Computed values

At the hybrid DFT (HSE06) level, KSn2Cl5 (I4/mcm) shows a calculated E_g (direct) of 3.987 eV.
According to PBE0@PBE, HZO (P21) (-3.6% (001) biaxial strain, out-of-plane dimension fixed) has a calculated E_g (direct) of 6.635 eV.
According to HSE06@PBE, LiAuS2 (C2/c) has a calculated E_g (direct) of 1.474 eV.
According to DFT (LDA), cubic perovskite PbSnO3 (Pm-3m) has a calculated E_g (direct) of 2.316 eV. Measurements on PbSnO3 (Fd-3m) find a band gap of 2.8 eV (powder, UV-vis diffuse reflectance).
At the HSE06@PBE level, In2GaAlO6 (Cm) shows a calculated E_g (direct) of 3.034 eV.
At the LDA (VWN) level, aluminum nitride (Fm-3m) shows a calculated E_g (direct) of 5.639 eV. Experiment gives AlN (F-43m) a smallest direct gap of 5.93 eV (film, spectroscopic ellipsometry).
At the DFT-PBEsol level, CuGaPCl (I212121) (-1% biaxial strain in the (001) plane) shows a calculated E_g (direct) of 0.862 eV.
According to HSE06@PBE, Cs2BaPbCl6 (P4/mmm) has a calculated E_g (direct) of 3.583 eV.
According to HSE06@PBE, defect chalcopyrite mercury thiogallate (I-4) (uniaxial strain ε = +2% along [001]) has a calculated E_g (direct) of 2.672 eV. Experimentally, unstrained HgGa2S4 (I-4) has a smallest direct gap of 2.84 eV.
At the rev-vdW-DF2 level, MgSn2GeO4 (Cm) shows a calculated E_g (direct) of 2.056 eV.
According to DFT-PBE, ZrWO5 (I4mm) (under an applied pressure of 4.5 GPa) has a calculated E_g (direct) of 1.508 eV.
According to AM05, NaBiO2 (C2/c) has a calculated E_g (direct) of 0.824 eV.
According to DFT (LDA), 2H-tungsten diselenide (P63/mmc) has a calculated E_g (direct) of 1.373 eV. Experimentally, it has a smallest direct gap of 1.62 eV (300 K, piezoreflectance).
According to PBE+D3, AlB7N8 (P-6m2) (under an applied pressure of 1 GPa) has a calculated E_g (direct) of 2.576 eV.
According to HSE06@PBE, CdInAlO4 (Imma) has a calculated E_g (direct) of 2.860 eV.
According to HSE06@PBE, Ga3AlN4 (P3m1) (+1% biaxial strain in the (10-10) plane, other dimensions held) has a calculated E_g (direct) of 3.434 eV. In the lab, Ga3AlN4 (alloy, P63mc) shows a band gap of 3.95 eV (film, 106 nm, 300 K, spectroscopic ellipsometry).
According to DFT-PBEsol, SnSi4C5 (P3m1) has a calculated E_g (direct) of 2.313 eV.
At the HSE03 level, platinum diarsenide (Pa-3) shows a calculated E_g (direct) of 1.191 eV.
At the HSE06@PBE level, Ge5SiN8 (R-3m) (+2.25% (11-20) biaxial strain, out-of-plane dimension fixed) shows a calculated E_g (direct) of 2.654 eV.
According to DFT (LDA), Ba2SrSn3O9 (Cmmm) has a calculated E_g (direct) of 0.471 eV.
According to PBE0, NaNCO (R3m) (under uniaxial strain of +2.4% in the [0001] direction, other dimensions fixed) has a calculated E_g (direct) of 6.706 eV.
According to hybrid DFT (HSE06), MgHgSeTe (R3m) has a calculated E_g (direct) of 1.034 eV.
At the HSE06@PBE level, a sheet of arsenic tritelluride (strained +1.2% along both in-plane axes) shows a calculated E_g (direct) of 1.063 eV.
According to revPBE, calcium zirconium oxide (P4mm) (at the lattice parameters of PbZrO3) has a calculated E_g (direct) of 3.592 eV.
At the HSE06@PBE level, Ruddlesden-Popper Ba2ZrO4 (I4/mmm) shows a calculated E_g (direct) of 5.131 eV.
At the GW (G₀W₀@PBE) level, rock-salt barium selenide (Fm-3m) shows a calculated E_g (direct) of 3.402 eV. In the lab, it shows a smallest direct gap of 3.66 eV (NaCl type, single crystal, 2 K, direct gap at X point).
According to DFT-PBE, Li4Cd2SnGeS8 (Pm) (under an applied pressure of 1 GPa) has a calculated E_g (direct) of 2.234 eV.
At the DFT-PBE level, SnSi4 (R-3m) (+2.4% (10-10) biaxial strain, out-of-plane dimension fixed) (remark: doubtful: the gap is so narrow that the bands may be crossed or inverted) shows a calculated E_g (direct) of 0.129 eV.
According to DFT (r2SCAN), CuLaTe2 (R-3m) has a calculated E_g (direct) of 1.452 eV.
According to HSE06@PBE, HfPtS4 (P2/m) (+1.5% biaxial strain in the (100) plane) has a calculated E_g (direct) of 1.889 eV.
According to DFT-PBE, La2PbHfO6 (R-3) has a calculated E_g (direct) of 2.763 eV.
At the HSE06@PBE level, NaAgN2O4 (Cm) shows a calculated E_g (direct) of 3.625 eV.